Calculated properties

Formula, Space group, Method, Result, expt.
Zn2I5Cl, Pmma, r2SCANh, theoretical direct gap Eg^dir 2.13 eV; theoretical fundamental gap including spin–orbit effects 2.03 eV; crystal density 4.20 g cm⁻³; formation energy ΔEcp relative to the most competing phases 15 meV/atom, -
PbSnS2, P21/m, hybrid DFT (HSE06), theoretical direct gap Eg^dir 1.59 eV, -
cubic CsK2Sb, -, hybrid DFT (HSE06), theoretical direct gap Eg^dir 1.77 eV, "band gap 1.0 eV (cubic, p-type photocathode)"
InAsTe3, R3m, HSEsol, theoretical direct gap Eg^dir 1.16 eV; theoretical fundamental gap including spin–orbit effects 0.20 eV; crystal density 6.57 g cm⁻³; formation energy ΔEcp relative to the most competing phases 52 meV/atom, -
BaPbLa2Ga2O8, P2/m, hybrid DFT (HSE06), theoretical direct gap Eg^dir 3.74 eV; theoretical fundamental gap including spin–orbit effects 3.34 eV, -
KSbO2, Pbcm, hybrid DFT (HSE06), theoretical direct gap Eg^dir 3.75 eV, -
TlBa2NbO6, Fm-3m, hybrid DFT (HSE06), theoretical direct gap Eg^dir 4.08 eV; crystal density 7.49 g cm⁻³; formation energy ΔEcp relative to the most competing phases -23 meV/atom, -
Zn2SnGeN4, Pc, r2SCANh, theoretical direct gap Eg^dir 2.06 eV; theoretical fundamental gap including spin–orbit effects 2.06 eV; crystal density 6.39 g cm⁻³; formation energy ΔEcp relative to the most competing phases 4 meV/atom, -
LaBiO3, R3c, hybrid DFT (HSE06), theoretical direct gap Eg^dir 4.62 eV; theoretical fundamental gap including spin–orbit effects 4.14 eV; crystal density 7.37 g cm⁻³; formation energy ΔEcp relative to the most competing phases 89 meV/atom, -
SbAsSe3, C2, hybrid DFT (HSE06), theoretical direct gap Eg^dir 1.63 eV; theoretical fundamental gap including spin–orbit effects 1.14 eV, -
CuCdMnPtO6, Pmmm, hybrid DFT (HSE06), theoretical direct gap Eg^dir 1.37 eV, -
Pd3SnO8, P2/m, hybrid DFT (HSE06), theoretical direct gap Eg^dir 2.31 eV, -
AlSiCN, Pmn2_1, r2SCAN+rVV10, theoretical direct gap Eg^dir 2.32 eV, -
Ge7Si5, P31m, hybrid DFT (HSE06), theoretical direct gap Eg^dir 0.94 eV; theoretical fundamental gap including spin–orbit effects 0.73 eV; crystal density 4.16 g cm⁻³; formation energy ΔEcp relative to the most competing phases 30 meV/atom, -
Al2SnTe, I-42d, HSE06+D3, theoretical direct gap Eg^dir 1.67 eV; crystal density 4.30 g cm⁻³; formation energy ΔEcp relative to the most competing phases 109 meV/atom, -
BaZnP2Se6, P312, hybrid DFT (HSE06), theoretical direct gap Eg^dir 2.71 eV; crystal density 4.21 g cm⁻³; formation energy ΔEcp relative to the most competing phases 79 meV/atom, -
Cs3Bi2Sb5, P4_1, hybrid DFT (HSE06), theoretical direct gap Eg^dir 1.46 eV, -
BeP2, I41/a, DFT (r2SCAN), theoretical direct gap Eg^dir 1.36 eV, -
Na2SO3, P-3, HSE06+D3, theoretical direct gap Eg^dir 6.82 eV; crystal density 2.79 g cm⁻³; formation energy ΔEcp relative to the most competing phases 70 meV/atom, density 2.633 g/cm³
AlBPN, R3m, hybrid DFT (HSE06), theoretical direct gap Eg^dir 2.55 eV, -
Au3Si4P4H, R3m, DFT-PBEsol, theoretical direct gap Eg^dir 1.33 eV, -
LiNiPO4, Imma, r2SCAN+U, theoretical direct gap Eg^dir 3.91 eV, "LiNiPO4 (Pnma): optical gap 5.1 eV (powder, main absorption edge in diffuse reflectance)"
(NH4)6Zn6RhF21, R-3, hybrid DFT (HSE06), theoretical direct gap Eg^dir 4.52 eV; theoretical fundamental gap including spin–orbit effects 4.41 eV, -
RbZnCl3, Cmcm, DFT (r2SCAN), theoretical direct gap Eg^dir 4.82 eV, -
Tl2AgInSb2Te2Se4, P-3m1, hybrid DFT (HSE06), theoretical direct gap Eg^dir 0.66 eV, -
Pd2Se2S, Pmmn, hybrid DFT (HSE06), theoretical direct gap Eg^dir 0.95 eV, -
Be5Se4S, I-4m2, hybrid DFT (HSE06), theoretical direct gap Eg^dir 3.64 eV, -
YMgScS4, Imma, hybrid DFT (HSE06), theoretical direct gap Eg^dir 2.68 eV, -
CdAsP, I2_12_12_1, hybrid DFT (HSE06), theoretical direct gap Eg^dir 1.76 eV, -
β-PbO2, P4_2/mnm, hybrid DFT (HSE06), theoretical direct gap Eg^dir 0.39 eV; crystal density 9.55 g cm⁻³; formation energy ΔEcp relative to the most competing phases 6 meV/atom, density 9.64 g/cm³ (plattnerite)
BeAl2Ta2O9, R-3c, hybrid DFT (HSE06), theoretical direct gap Eg^dir 5.62 eV; theoretical fundamental gap including spin–orbit effects 5.25 eV; crystal density 7.04 g cm⁻³; formation energy ΔEcp relative to the most competing phases 69 meV/atom, -
SiTe2O8, P2_1, hybrid DFT (HSE06), theoretical direct gap Eg^dir 3.34 eV; theoretical fundamental gap including spin–orbit effects 3.31 eV; crystal density 5.65 g cm⁻³; formation energy ΔEcp relative to the most competing phases 139 meV/atom, -